First-principles data

Q: What does r2SCAN+rVV10 give for tetragonal AgCdBeAlS$_{4}$ (I$\bar{4}$)?
A: The mass per unit volume is 4.02 g/cm^3, the E$_{hull}$ (compound itself excluded from the hull) is 18 meV/atom and the cohesive energy is 3.99 eV/atom.

Q: What does r2SCAN meta-GGA give for cubic Ti$_{4}$IrPt$_{3}$Ge$_{4}$ (P$\bar{4}$3m)?
A: The volume per atom is 17.5 Å³/atom.

Task: estimate the QSGW result for rhombohedral LaAlO$_{3}$ (R$\bar{3}$c).
Answer: minimum direct band gap (QSGW) 7.25 eV
Measurements on it find a band gap of 5.6 eV (single crystal, optical measurement).

Task: estimate the r2SCAN+rVV10 result for Na2Ba3HgPo2Te2 (R-3m).
Answer: net magnetization 0.00 Bohr magnetons per atom

Task: estimate the r2SCAN meta-GGA result for KHf20Ta6C24Se4 (P2/m).
Answer: formation enthalpy -1.05 eV/atom

Q: What does DFT (PBEsol) give for tetragonal BaMgSn (P4/nmm)?
A: The volume per atom is 32.0 Å³/atom.

Q: What does r2SCANh give for triclinic RhTa$_{7}$Nb$_{7}$ReO$_{40}$ (P1)?
A: The volume per atom is 17.5 Å³/atom.

Task: estimate the r2SCAN meta-GGA result for orthorhombic Ni$_{3}$Ga$_{2}$GeSi$_{3}$ (Cmce).
Answer: elastic shear modulus 81 GPa and E-modulus 205 GPa

Q: What does r2SCAN meta-GGA give for triclinic ScPaHf$_{23}$Si$_{7}$O$_{64}$ (P1)?
A: The formation enthalpy is -3.61 eV/atom.

Q: What does G₀W₀@r2SCAN give for orthorhombic LiNd$_{4}$AlO$_{8}$ (Cmmm) (remark: 4f levels left out)?
A: The lowest direct QP gap from one-shot GW starting from r2SCAN is 4.49 eV and the difference between the direct and fundamental band gaps (G0W0 from r2SCAN) is 0.00 eV.

Task: estimate the r2SCAN+rVV10 result for orthorhombic Sr$_{2}$Ga$_{2}$Se$_{5}$(100) surface (Pbca).
Answer: surface energy γ 0.57 J m-2

Q: What does HSE06 hybrid DFT give for CaGeO$_{3}$ perovskite (Pnma)?
A: The theoretical E$_{g}$ is 3.89 eV.

Q: What does r2SCAN meta-GGA give for monoclinic Ta$_{2}$W$_{6}$CoAl (P2/m)?
A: The formation enthalpy is -0.01 eV/atom.

Q: What does r2SCAN+rVV10 give for tetragonal MgAl$_{2}$GeAs$_{4}$ (I$\bar{4}$)?
A: The elastic shear modulus is 36 GPa and the E-modulus is 92 GPa.

Task: estimate the r2SCAN meta-GGA result for orthorhombic LaEuN$_{3}$ (Cmcm).
Answer: mass per unit volume 7.03 g/cm^3, cohesive energy 5.17 eV/atom and density of states at the Fermi energy 0.378 per eV per atom

Task: estimate the r2SCAN+U result for cubic Cs$_{2}$LiCeF$_{6}$ (Fm$\bar{3}$m).
Answer: elastic shear modulus 13 GPa and E-modulus 34 GPa

Q: What does r2SCAN+rVV10 give for Cs4PtTe (Pmn21)?
A: The mass per unit volume is 5.33 g/cm^3 and the cohesive energy is 2.62 eV/atom.

Q: What does r2SCAN meta-GGA give for orthorhombic Cs$_{2}$Zn$_{3}$S$_{4}$(123) surface (Ibam)?
A: The surface energy γ is 0.32 J m-2.

Q: What does r2SCAN meta-GGA give for rhombohedral Fe$_{6}$Rh$_{7}$Ga (R$\bar{3}$)?
A: The maximum local magnetic moment is 3.42 Bohr magnetons, the μ$_{0M}$ is 1.65 T, the absolute value of the spin polarization at E$_{F}$ is 80 % and the lowest energy among non-FM spin configurations, referenced to FM is 39 meV per magnetic atom.

Q: What does HSE06 hybrid DFT give for CuSc23Se24S24 (P1)?
A: The theoretical E$_{g}$ is 0.54 eV.

Q: What does r2SCAN+U give for Sr7LaCu4(CO4)(AsO4)7 (Pm)?
A: The volume per atom is 14.9 Å³/atom.

Task: estimate the r2SCAN meta-GGA result for B2 ScCu (Pm$\bar{3}$m).
Answer: formation enthalpy -0.27 eV/atom

Task: estimate the an estimate of Ce³⁺'s light (PBEsol ΔSCF and a learned potential's force constants, scaled to measurement) result for monoclinic SrCaSiO$_{4}$ (P2$_{1}$/c).
Answer: estimated Ce³⁺ 5d–4f photoluminescence (PL) energy 3.52 eV

Q: What does r2SCAN meta-GGA give for triclinic Rb$_{5}$NaAl$_{3}$O$_{3}$(BO$_{3}$)$_{3}$ (P1)?
A: The volume per atom is 15.8 Å³/atom.